First-principles data

We ran PET-OMAD-S (machine-learned potential) on Ag2SiS3 in #36 and found that its bulk modulus is 62 GPa.
We ran PET-OMAD-S (machine-learned potential) on Y6Rh4Zn5Au in #38 and found that its bulk modulus is 88 GPa.
When Ba4SbI5 in #12 is calculated with GGA-PBEsol, the bulk modulus is 8 GPa.
When Zr3TeSe2 in #155 is calculated with GGA-PBEsol, the bulk modulus is 120 GPa.
We ran PET-OMat-S (machine-learned potential) on CoPdPt2Se6 in #148 and found that its bulk modulus is 52 GPa.
We ran r²SCAN on Hf3ZrTi4As4 in Amm2 and found that its bulk modulus is 150 GPa.
We ran MACE-MPA-0 (machine-learned potential) on TiCo2Al3 in P4/mmm and found that its bulk modulus is 170 GPa.
When LaCu2GaGe in #129 is calculated with PET-OMAD-S (machine-learned potential), the bulk modulus is 89 GPa.
When Ir3Ni in #123 is calculated with GGA-PBEsol, the bulk modulus is 342 GPa.
We ran SevenNet-0 (machine-learned potential) on TaNb2O6 in #136 and found that its bulk modulus is 205 GPa.
We ran GFN1-xTB (tight binding) on InAl2GaP3As in #6 and found that its bulk modulus is 69 GPa.
When CsCaHClF in Pmmm is calculated with HISS, the bulk modulus is 31 GPa.
We ran PET-OMAD-S (machine-learned potential) on IrPtSi in F-43m and found that its bulk modulus is 243 GPa.
When IrRhZnAl in #215 is calculated with GGA-PBEsol, the bulk modulus is 225 GPa.
When MgAu8Ga2 in #12 is calculated with PET-OMat-S (machine-learned potential), the bulk modulus is 102 GPa.
When LaH2I in #164 is calculated with PET-OMat-S+D3(BJ) (machine-learned potential), the bulk modulus is 34 GPa.
When rock-salt zinc(II) oxide in #225 is calculated with vdW-DF-C09 (remark: doubtful: the differences between the cells may be largely numerical noise or rounding), the bulk modulus is 164 GPa. As measured, it has a bulk modulus of 194 GPa (powder, 300 K, high-pressure X-ray diffraction).
We ran r²SCAN on CsRbMgFeH6 in #156 and found that its bulk modulus is 23 GPa.
When β′-TiCu4 is calculated with GGA-PBEsol, the bulk modulus is 163 GPa.
We ran PET-MAD-S 1.6 (machine-learned potential) on Ta2WMo2 in #42 and found that its bulk modulus is 181 GPa.
We ran GGA-PBEsol on La3AgAl3Ge2 in P-62m and found that its bulk modulus is 75 GPa.
We ran PET-OMat-S (machine-learned potential) on Ta3Ti2Ru7 in #164 and found that its bulk modulus is 230 GPa.
When PtPd4Ni4 in #139 is calculated with EAM (force field), the bulk modulus is 173 GPa.
We ran GGA-PBEsol on RbAmO2F2 in #166 and found that its bulk modulus is 52 GPa.